At the HSE06 level, SC16 GaAs (Pa-3) (-3% uniaxial strain along [111]) shows a calculated energy band gap of 0.00 eV. Experimentally, unstrained GaAs (zincblende, F-43m) has a band gap of 1.43 eV.
At the HSE06 level, C12H36Cl12O6S6Tc3 (No. 2) (pressurized to 3 GPa) shows a calculated energy band gap of 2.92 eV.
According to PBEsol, Zn2SnPbAs4 (Ama2) has a calculated energy band gap of 0.00 eV.
According to OFR2, MnAl6Ge2 (No. 189) has a calculated energy band gap of 0.00 eV.
According to HSE06, Mg2TaO3 (No. 12) (remark: doubtful: a missing or small moment may come from starting with too little spin, or none) has a calculated energy band gap of 0.00 eV.
At the vdW-DF level, alpha-nitrogen (N) shows a calculated energy band gap of 6.97 eV. When N2 (Pa-3) is measured, the optical gap is 8.5 eV (film, 6 K, VUV absorption).
At the AM05 level, Pt (platinum) (No. 166) shows a calculated energy band gap of 0.00 eV. When Pt (Fm-3m) is measured, the band gap is 0 eV (a metal, no gap).
At the HSE06 level, NbSnPtTe6 (R3) shows a calculated energy band gap of 0.00 eV.
At the HSE06 level, VZrInAl (No. 99) shows a calculated energy band gap of 0.00 eV.
According to r2SCAN+D3(BJ), ZrMo2O8 (zirconium molybdate) (No. 12) has a calculated energy band gap of 3.32 eV.
At the r²SCAN level, AuCu3 (No. 139) (+3% uniaxial deformation along [001]) shows a calculated energy band gap of 0.00 eV. Measurements on unstrained AuCu3 (Fm-3m) find a band gap of 0 eV (a metal, no gap).
According to DD-PBE0, C2H2N6O4 (No. 14) (pressurized to 6 GPa) has a calculated energy band gap of 6.00 eV.
According to HSE06, Yb2Co3NiSi4 (C222) has a calculated energy band gap of 0.00 eV.
At the HSE06 level, NaPrRuH6 (No. 216) (remark: doubtful) shows a calculated energy band gap of 3.71 eV.
At the r²SCAN level, LaFCl2 (No. 160) shows a calculated energy band gap of 4.85 eV.
At the GW (G0W0 from HSE06) level, Ta2O5 (tantala) (No. 12) (+0.8% uniaxial deformation along [001]) shows a calculated energy band gap of 5.58 eV. Experiment gives unstrained Ta2O5 (Amm2) a band gap of 4.0 eV (powder, diffuse reflectance).
According to HSE06, Ga5AlN3As3 (P3m1) (on the lattice of In5AlN3As3) has a calculated energy band gap of 0.00 eV.
At the PBEsol+DMFT level, CrIr3 (P63/mmc) (+0.75% uniaxial strain along [0001]) shows a calculated energy band gap of 0.00 eV.
At the HISS level, Sc2Zn3Si (No. 69) shows a calculated energy band gap of 0.00 eV.
At the B1WC level, CuAlF6 (No. 147) (biaxially strained by -2.4% in the (0001) plane) (remark: doubtful) shows a calculated energy band gap of 3.09 eV.
According to HSE06, Hf2Zr2Al3 (No. 191) (biaxially strained by -1% in the (0001) plane) has a calculated energy band gap of 0.00 eV.
At the HSE06 level, In3AsSb2 (No. 164) (P-3m1 ordered phase, 33% dissimilar pairs) shows a calculated energy band gap of 0.00 eV.
According to DD-r2SCANH, CaMgTi4O10 (No. 38) (+1% [001] uniaxial strain, lateral dimensions fixed) has a calculated energy band gap of 6.13 eV.
According to PBEsol, Nb4Mn4Ni4Tl3Ga (No. 215) (lattice fixed to that of Nb4Mn4Ni4Al3Ga) has a calculated energy band gap of 0.00 eV.
At the r²SCAN level, Rb2KI3Br6 (No. 12) shows a calculated energy band gap of 2.01 eV.
At the HSE06 level, Y4Co2Sn5 (No. 12) (biaxially strained by +1% in the (010) plane) shows a calculated energy band gap of 0.00 eV.
According to PBEsol, InAu2Sb (P21/m) has a calculated energy band gap of 0.00 eV.
According to HSE06, GeSeS (No. 10) (lattice fixed to that of PbSeS) has a calculated energy band gap of 0.92 eV.
According to HSE06, Cd6S5Te (No. 146) (-0.5% uniaxial deformation along [1-100]) has a calculated energy band gap of 1.88 eV.
At the optB86b-vdW level, Ta4Re (No. 87) shows a calculated energy band gap of 0.00 eV.
At the HSE06 level, Au5PbGe (No. 123) shows a calculated energy band gap of 0.00 eV.
According to LDA, In4SeS2 (R-3m) (on the lattice of Bi4SeS2) has a calculated energy band gap of 0.00 eV.